Calculated properties

According to SevenNet-l3i5 (machine-learned potential), monoclinic Au3InBi (space group P2/m) has a volume of 24 Å³/atom.
At the MACE-MPA-0 (machine-learned potential) level, trigonal ScAlN2 (space group P3m1) shows a volume of 13 Å³/atom.
According to GGA-PBEsol, monoclinic Pt4GeSi3 (space group Pm) has a volume of 15 Å³/atom.
According to PET-OMat-S+D3(BJ) (machine-learned potential), Sn5Ge6Si3 (space group R3m) (-0.5% biaxial strain in the (0001) plane) has a volume of 26 Å³/atom.
At the SevenNet-0 (machine-learned potential) level, Mo3CrN4 (space group P2/m) shows a volume of 10 Å³/atom.
At the PET-OMAD-S (machine-learned potential) level, tetragonal K4AsI (space group I4/mmm) shows a volume of 43 Å³/atom.
At the PET-OMat-S (machine-learned potential) level, HfMn6Sn6 (space group P6/mmm) shows a volume of 18 Å³/atom.
According to GGA-PBE, hexagonal cobalt monoselenide (CoSe) (space group P63mc) (at 3 gigapascals) has a volume of 17 Å³/atom. Experimentally, CoSe (P63/mmc) at ambient pressure has a volume of 15.12 Å³/atom (diffraction).
At the PET-OMAD-S (machine-learned potential) level, monoclinic GeSi2O6 (space group C2/c) shows a volume of 11 Å³/atom.
At the MACE-MPA-0 (machine-learned potential) level, TaSi2C3 (space group P3m1) (-0.5% biaxial strain in the (11-20) plane) shows a volume of 12 Å³/atom.
According to GGA-PBE, tetragonal In3GaTe4 (space group I422) has a volume of 32 Å³/atom.
According to GGA-PBEsol, tetragonal Zr2CB (space group P4/mmm) has a volume of 13 Å³/atom.
At the PBE+D4 level, beta-gallium monosulfide (space group P63/mmc) shows a volume of 21 Å³/atom. Measurements on GaS (P63/mmc) find a volume of 21.57 Å³/atom (diffraction).
At the DFT-LDA level, rhombohedral ZrSi4Ge5 (space group R3m) shows a volume of 22 Å³/atom.
At the revPBE level, cubic Zr3Ag (space group Pm-3m) (-1.5% (001) biaxial strain) shows a volume of 21 Å³/atom. In the lab, unstrained Zr3Ag (P4/mmm) shows a volume of 20.78 Å³/atom (diffraction).
According to GGA-PBEsol, monoclinic InGaN2 (space group Cm) has a volume of 13 Å³/atom.